Computed values

PET-OMat-S (machine-learned potential) gives TiAl3-type Pd3In (space group I4/mmm) (at a pressure of 5 GPa) a softest optical mode frequency at q = 0 (negative if unstable) of 134.1 cm⁻¹.

r2SCAN+rVV10 predicts that the hafnium tin selenide HfSn2Se6 (space group C2/m) (at the lattice parameters of TiSn2Se6) has a softest optical mode frequency at q = 0 (negative if unstable) of 28.65 cm⁻¹.

r2SCAN meta-GGA gives the gallium aluminum phosphide GaAl3P4 (space group P3m1) (at the lattice parameters of GaAl3As4) a theoretical energy band gap of 1.87 eV.

PET-MAD-S 1.6+D3(BJ) (machine-learned potential) gives Sr2TeH2 (space group I4/mmm) a ΔHf of -1.25 eV per atom.

HSE06 hybrid DFT predicts that CdLuAlSe3Te (space group P1) has a theoretical energy band gap of 2.38 eV.

HSE06 hybrid DFT predicts that nickel carbide (space group R-3c) has a softest optical mode frequency at q = 0 (negative if unstable) of 137.8 cm⁻¹.

rVV10 gives lead tetrachloride (space group I-42m) a volume of 29.7 Å3/atom. As measured, PbCl4 (C2/c) has a volume of 30.40 Å³/atom (150 K, diffraction).

r2SCAN meta-GGA predicts that the titanium gallium nitride Ti2GaN (space group R-3m) has a softest optical mode frequency at q = 0 (negative if unstable) of 133.8 cm⁻¹, a phonon-limited in-plane resistivity ρab at 300 K of 23.32 uOhm cm, a phonon-limited electrical resistivity ρc at 300 K of 24.98 uOhm cm, an electron-phonon coupling parameter of 0.318 and an electronic MFP λe (T = 300 K) of 7.451 nm.

DFT (PBEsol) gives trigonal barium disilicide (space group P-3m1) (+1.5% (10-10) biaxial strain, out-of-plane dimension fixed) a theoretical energy band gap of 0.00 eV. When unstrained BaSi2 (phase not stated) is measured, the band gap is 1.3 eV (indirect, approximate).

HSE06 hybrid DFT predicts that the sodium yttrium ruthenium hydride NaYRuH6 (space group F-43m) has an electron effective mass of 0.67 m0.

DFT (PBEsol) gives the zinc mercury tungsten oxide Zn3HgW2O8 (space group P1) a static k value of 20.5.

MACE-MPA-0 (machine-learned potential) predicts that Al5InSbAs5 (space group Cm) has a ΔHf of -0.15 eV per atom.

HSE06 hybrid DFT predicts that the strontium iridium germanide SrIrGe2 (space group R-3m) (+1.5% biaxial strain parallel to (0001)) (remark: without LO-TO splitting) has a highest phonon wavenumber at q = 0 (without LO–TO splitting) of 190 cm⁻¹.

DFT (PBEsol) gives BaSb2B2O7 (space group R32) a θD from the mean sound velocity of 309.2 K.

r2SCAN meta-GGA gives the aluminum lead oxide AlPbO3 (space group P-31m) a hole effective mass (harmonic mean over directions) of 0.185 m0.

r2SCAN meta-GGA predicts that YCo2Ge2 (space group I4/mmm) (-3% biaxial strain in the (001) plane) has a volume of 15.0 Å3/atom.

r2SCAN meta-GGA gives strontium hafnate (space group Imma) a crystallographic density Dx of 7.624 g/cm³, a mean nearest-neighbour distance of 2.165 angstrom, a lattice parameter along the a axis of 5.791 angstrom, a lattice parameter b of 8.136 angstrom, a c-axis lattice parameter of 5.809 angstrom and an average of the 6 shortest interatomic distances from the Hf site of 2.079 angstrom. When SrHfO3 (orthorhombic perovskite, Pnma) is measured, the density is 7.6 g/cm³.

r2SCAN+SOC predicts that TaPt3 intermetallic (space group Pm-3m) (at the lattice parameters of TaRu3) has a D(E) averaged from about 0.2 eV below to about 0.2 eV above EF of 1.035 states/eV per atom and a ⟨vF⟩ of 2.741 10⁵ m/s.

HSE06 hybrid DFT predicts that Pb3Sn2S2Se3 (space group R3m) (-0.5% biaxial strain parallel to (11-20)) has a theoretical energy band gap of 0.26 eV.

DFT-LDA gives HfRu2In intermetallic (space group P4/mmm) a volume of 15.8 Å3/atom.

DFT (PBEsol) gives CaAgO2 (space group P4/mmm) a volume of 13.2 Å3/atom.

SevenNet-l3i5 (machine-learned potential) gives Cd8S2Te3Se3 (space group P1) a volume of 31.2 Å3/atom.

GAM gives Li2TlInI4 (space group P2/m) (remark: doubtful) an electron effective mass of 0.40 m0.

PET-MAD-S 1.6 (machine-learned potential) predicts that In5PAs2Sb2 (space group Imm2) has an isotropic shear modulus μ (Hill approximation) of 23.31 GPa, a Hill-averaged Young's modulus of 60.72 GPa, a Poisson's ratio from the Hill-averaged bulk and shear moduli of 0.303, a HV (empirical estimate) of 3.519 GPa, a longitudinal sound velocity vl (polycrystalline) of 3.876 km/s and a transverse wave speed cT in a polycrystalline solid of 2.062 km/s.

r2SCAN+D3(BJ) gives the barium calcium bismuth oxide Ba3Ca2Bi2O2 (space group P-4m2) (remark: doubtful: it includes the strain energy of another functional's geometry) a ΔHf of -1.89 eV per atom.

optPBE-vdW predicts that CaMg2As2 (space group P-3m1) has a volume of 23.8 Å3/atom. Measurements on CaMg2As2 (P-3m1) find a volume of 23.26 Å³/atom (diffraction).

N12-SX gives Hf4TeSe3 (space group C2) an energy of mixing ΔE_mix (reference states: HfSe and HfTe, both in space group I41md) of 47.79 meV/atom.

r2SCAN+D3(BJ) predicts that ScBr2Cl (space group P1) has an average bond length from Cl to its 2 closest atoms of 2.496 angstrom.

DFT (PBEsol) predicts that sodium cadmium phosphate (space group I-4) (-3% biaxial strain parallel to (100)) has a static k value of 6.1.

PET-OMat-S (machine-learned potential) predicts that AlCo2Ga intermetallic (space group Fm-3m) has a ΔHf of -0.44 eV per atom.

PET-MAD-S 1.6 (machine-learned potential) predicts that CsCaAt3 (space group P63/mmc) has a softest optical mode frequency at q = 0 (negative if unstable) of 24.02 cm⁻¹.

DFT (PBEsol) predicts that Be2Zn2STe3 (space group Pmm2) has an electron effective mass of 0.31 m0.